First-principles data

We ran r²SCAN+rVV10 on the (210) face of Cu₃GaTe₄ (space group Pmn2₁) and found that its surface energy σ is 0.52 J m⁻².
When fluorite-type PtSn₂ is calculated with r2SCAN, the E_f is -0.44 eV/atom.
We ran r²SCAN+rVV10 on Ag2MgGeSe4 (space group I-4) and found that its theoretical density is 5.13 g/cm3, its formation energy with respect to competing phases is 29 meV per atom and its cohesive energy is 3.40 eV/atom.
When the (112̄3) face of ordered MgTe₀.₂₅S₀.₇₅ (space group R3m) is calculated with r²SCAN+rVV10, the surface energy σ is 0.70 J m⁻².
When Cu₄W₅O₁₇ (space group P1̄) is calculated with r²SCAN, harmonic, the r2SCAN wavenumber of the lowest Γ-point optical phonon (negative when imaginary) is 49 cm-1, the highest Γ-point phonon frequency without LO-TO splitting (r2SCAN) is 930 cm-1, the ω_min at cell-doubling q-points (r2SCAN, negative if imaginary) is 24 cm-1, the largest imaginary phonon frequency (r2SCAN, given as negative, 0 if none) is 0 cm-1, the maximum phonon energy ħω_max (r²SCAN) is 936 cm-1 and the phonon DOS centroid (r2SCAN) is 359 cm-1.
We ran r²SCAN+rVV10 on Cd₄BeSe₅ (space group I4̄) and found that its G is 19 GPa and its E-modulus is 53 GPa.
When Ba₃Ti₂O₇ (space group Fmm2) is calculated with r2SCAN, the compression modulus is 101 GPa.
When Na2SrCl4 (space group Cmcm) is calculated with r2SCAN, the theoretical density is 2.63 g/cm3, the formation energy with respect to competing phases is 26 meV per atom and the cohesive energy is 3.70 eV/atom.
When Mg₂ZnAs₂ (space group P3m1) is calculated with r2SCAN, the high-frequency dielectric constant ε_∞ (r2SCAN) is 10.83.
When CdZn₂S₃ (space group Fdd2) is calculated with r²SCANh, the net magnetic moment μ is 0.00 μB/atom.
When MnNi₆Zn (space group P4/mmm) is calculated with r2SCAN, the largest site-resolved magnetic moment is 3.48 μB, the magnetization is 0.88 T, the magnitude of the spin polarisation of the Fermi-level density of states is 40 % and the E(lowest non-FM order) − E(FM) is 39 meV per magnetic atom.
When Ti₆SiN₄ (space group Cmcm) is calculated with r2SCAN, the E_f is -1.62 eV/atom.
We ran r2SCAN on NbNiAs₂ (space group Pnma) and found that its rms Fermi velocity is 3.42 10⁵ m/s, its ω_p,a is 2.82 eV, its ħω_p,b is 2.87 eV and its c-axis plasma frequency is 2.36 eV.
We ran r2SCAN on Ca3MoO6 (space group R-3) and found that its net magnetic moment μ is 0.00 μB/atom.
When La3CSb (space group Cmcm) is calculated with r2SCAN, the G is 32 GPa and the E-modulus is 81 GPa.
When Zn5In2S8 (space group P2) (temperature: 300) is calculated with r2SCAN, the c-axis κ_lat at 300 K from first-principles Boltzmann transport (r²SCAN) is 9.17 W/(m K).
When GeMo₂O₈ (space group P2/c) is calculated with r2SCAN, the G is 68 GPa and the E-modulus is 174 GPa.
When the (011) face of FeVO₄-II is calculated with r2SCAN, the surface energy σ is 0.52 J m⁻².
We ran Meep, on r²SCAN with the gap of HSE06 on orthorhombic perovskite CaHfS₃ and found that its zone efficiency of a planar lens at 365 nm is 12.3 %.
When LaBiO₂I₂ (space group P4mm) is calculated with r2SCAN, the theoretical density is 6.58 g/cm3, the formation energy with respect to competing phases is 20 meV per atom and the cohesive energy is 4.44 eV/atom.
When NbI₂Br₂ (space group Immm) is calculated with derived from AMSET without the carriers' screening of phonons (r²SCAN's bands fitted to HSE06's, with spin-orbit coupling), and from the phonons' Boltzmann equation (r²SCAN+rVV10), the figure of merit zT at 900 K and optimal hole doping, with κ_l scaled from its 300 K value is 1.35.
When ordered CuIn₀.₅Al₀.₅SeS (space group C2) is calculated with HSE06, the calculated E_g is 1.79 eV.
We ran r²SCANh on Cs₂Mo₃O₁₀ (space group C2/c) and found that its high-frequency dielectric constant ε_∞ is 2.92, its minimum optical phonon frequency at q = 0 is 34 cm-1 and its max. Gamma-point phonon frequency (incl. LO/TO splitting) is 1006 cm-1.
We ran DD-r²SCANH with spin-orbit coupling on GaAl3N4 (space group Pm) and found that its calculated E_g is 5.82 eV. In experiments on Al0.75Ga0.25N (alloy, wurtzite, P63mc), the band gap is 5.25 eV (film, 300 K, deep-UV photoluminescence).
We ran r²SCAN+rVV10 on GaAlO3 (space group Pna21) and found that its E_f is -2.73 eV/atom.
When the (010) face of V₂BC (space group Cmcm) is calculated with r2SCAN, the work function is 4.46 eV.
When NaCa₂OsO₆ (space group P2₁) is calculated with r2SCAN, the atomic volume is 12.7 Å^3/atom.
When Ba₇Au₅ (space group C2/m) is calculated with r2SCAN, the G is 10 GPa and the E-modulus is 25 GPa.
We ran r2SCAN on the (001) face of Ca₂Sc₂Sn₂O (space group I4/mmm) and found that its work function is 2.93 eV.
We ran HSE06, of the electrons alone, at long wavelengths on LiSi2N3 (space group Cmc21) and found that its refractive index (RI) is 1.989 and its birefringence magnitude is 0.040.
When the (121) face of olivine Cd₂GeO₄ is calculated with r²SCAN+rVV10 (remark: perhaps lowered by a distortion), the surface energy σ is 1.13 J m⁻².
When InPO₄·H₂O (space group P1̄) is calculated with r²SCAN+rVV10, the E_f is -1.91 eV/atom.